Calculated properties

- VNbCN [C2/m], at 9 GPa: DFT (LDA) electronic density of states near the Fermi level (within about 0.2 eV) 0.387 states/eV per atom
- tetragonal MnPtCu2 [P4/mmm], at 5 GPa: mTASK electronic density of states near the Fermi level (within about 0.2 eV) 0.179 states/eV per atom, ⟨vF⟩ 8.702 10⁵ m/s, spin polarisation in the vicinity of the Fermi level -5.80 %, highest spin magnetic moment among all atomic sites 4.298 μB
- rhombohedral Pb2GeSi [R3m]: vdW-DF-C09 electronic density of states near the Fermi level (within about 0.2 eV) 0.223 states/eV per atom
- orthorhombic FeB [Cmcm]: TPSS electronic density of states near the Fermi level (within about 0.2 eV) 0.715 states/eV per atom, ⟨vF⟩ 3.004 10⁵ m/s, spin polarisation in the vicinity of the Fermi level -44.40 %, highest spin magnetic moment among all atomic sites 1.492 μB [measured: FeB (Pnma): ordered moment 1.1 μB (for Fe, 4 K, magnetisation)]
- rhombohedral Ru2RhNi2Ti5 [R-3m]: r2SCAN-L electronic density of states near the Fermi level (within about 0.2 eV) 0.936 states/eV per atom
- trigonal W3NbAl2N2 [P3m1]: rSCAN electronic density of states near the Fermi level (within about 0.2 eV) 0.616 states/eV per atom
- Mg2TaS3 [P-3m1]: WC electronic density of states near the Fermi level (within about 0.2 eV) 0.267 states/eV per atom
- MgTaAu6 [P4/mmm]: PBEsol+SOC electronic density of states near the Fermi level (within about 0.2 eV) 0.632 states/eV per atom
- orthorhombic Fe5CoNi4 [Cmmm]: DFT (PBEsol) electronic density of states near the Fermi level (within about 0.2 eV) 0.779 states/eV per atom, highest spin magnetic moment among all atomic sites 2.606 μB
- Ti3Sn [Pm-3m], -0.8% biaxial strain in the (001) plane: DFT (r2SCAN) (remark: doubtful: the average over energy may be far from the value at the Fermi level itself, and can even change the other way) electronic density of states near the Fermi level (within about 0.2 eV) 1.213 states/eV per atom
- hexagonal Ni3N, [1-100] axis strained uniaxially by +1%: r2SCAN+rVV10 electronic density of states near the Fermi level (within about 0.2 eV) 0.569 states/eV per atom
- tetragonal LaCoGe3 [I4mm], biaxially strained by +2% in the (001) plane: DFT (r2SCAN) electronic density of states near the Fermi level (within about 0.2 eV) 0.392 states/eV per atom, energy relative to the unstrained structure 8.920 meV/atom, mean in-plane normal stress in the tension-positive convention 3.791 GPa
- tetragonal TaVSi2As2 [P4mm], biaxially strained by +1.2% in the (110) plane: r2SCAN-L electronic density of states near the Fermi level (within about 0.2 eV) 0.266 states/eV per atom
- tetragonal Zr2MnZn [P4/mmm], at 5 GPa: DFT (LDA) electronic density of states near the Fermi level (within about 0.2 eV) 0.719 states/eV per atom, ⟨vF⟩ 3.759 10⁵ m/s
- ScZnIn2 [P4/mmm]: BLYP electronic density of states near the Fermi level (within about 0.2 eV) 0.357 states/eV per atom, ⟨vF⟩ 7.214 10⁵ m/s
- tetragonal TiCr5Ga2 [P-4m2], [100] axis strained uniaxially by +3%: MS-PBEl electronic density of states near the Fermi level (within about 0.2 eV) 0.677 states/eV per atom